Calculated properties

## TcO3 (space group Pm-3m)
PET-MAD-S 1.6 (machine-learned potential) results
B$_{0}$: 227 GPa

## copper monochloride (space group Fm$\bar{3}$m)
GFN1-xTB (tight binding) results
B$_{0}$: 85 GPa
experiment: CuCl (sphalerite, F-43m): bulk modulus = 39.3 GPa

## hexagonal tungsten silicide
LDA results
B$_{0}$: 246 GPa
experiment: WSi2 (I4/mmm): bulk modulus = 222 GPa

## V$_{4}$TiCN$_{4}$ (space group P3m1)
SevenNet-l3i5 (machine-learned potential) results
B$_{0}$: 328 GPa

## Al$_{4}$P$_{3}$As (space group P$\bar{4}$m2)
PBE results
B$_{0}$: 79 GPa

## Mn$_{2}$CoNi (space group P2/m)
SevenNet-l3i5 (machine-learned potential) results
B$_{0}$: 263 GPa

## Co$_{2}$AlGa (space group Fm$\bar{3}$m)
r2SCAN results
B$_{0}$: 202 GPa

## IrAl (space group Pm$\bar{3}$m), same cell size and shape as NiAl
PBEsol results
B$_{0}$: 436 GPa

## LuNiP (space group F$\bar{4}$3m)
PBEsol results
B$_{0}$: 132 GPa

## cobalt monogermanide (space group Pm$\bar{3}$m)
rev-vdW-DF2 results
B$_{0}$: 155 GPa

## Ga$_{4}$PBiSb$_{2}$ (space group I$\bar{4}$)
PET-OMat-S (machine-learned potential) results
B$_{0}$: 46 GPa

## hcp palladium
EAM (force field) results
B$_{0}$: 195 GPa
experiment: Pd (Fm-3m): bulk modulus = 195.4 GPa (0 K, low-temperature limit)

## cubic lead(II) titanate
PBEsol results
B$_{0}$: 193 GPa
experiment: PbTiO3 (tetragonal perovskite, P4mm): bulk modulus = 85.7 GPa (X-ray diffraction)

## L12 Pt$_{3}$Zn (space group Pm$\bar{3}$m)
PBE results
B$_{0}$: 213 GPa

## MgLu2Ta (space group Fm-3m)
MACE-MPA-0 (machine-learned potential) results
remark: doubtful: the cell is unstable against strain in DFT
B$_{0}$: 58 GPa

## thallium monochloride (space group Fm$\bar{3}$m)
PBE results
remark: doubtful
B$_{0}$: 19 GPa
experiment: TlCl (Pm-3m): bulk modulus = 23.5 GPa

## YIn2N3 (space group C2/c)
PET-OMat-S (machine-learned potential) results
B$_{0}$: 160 GPa

## In2GaAlO4 (space group P-3m1)
MACE-MPA-0 (machine-learned potential) results
B$_{0}$: 131 GPa

## C (space group Fd-3m)
WC results
B$_{0}$: 435 GPa
experiment: bulk modulus = 442 GPa (diamond, isothermal)

## ZnTiNiO$_{4}$ (space group Imma)
PET-OMat-S (machine-learned potential) results
B$_{0}$: 161 GPa

## wurtzite InP (space group P63mc)
PBE results
B$_{0}$: 59 GPa
experiment: InP (cubic, F-43m): bulk modulus = 71 GPa

## Mn$_{2}$FeNi$_{3}$ (space group Cmmm)
MEAM (force field) results
remark: doubtful: it relaxed to a cell whose proportions differ from the given one's by over 8%
B$_{0}$: 167 GPa

## CoPt$_{2}$NiGe$_{4}$ (space group Pm)
SevenNet-l3i5 (machine-learned potential) results
B$_{0}$: 145 GPa

## TiSiO4 (space group P2)
rigid-ion Morse (force field) results
B$_{0}$: 18 GPa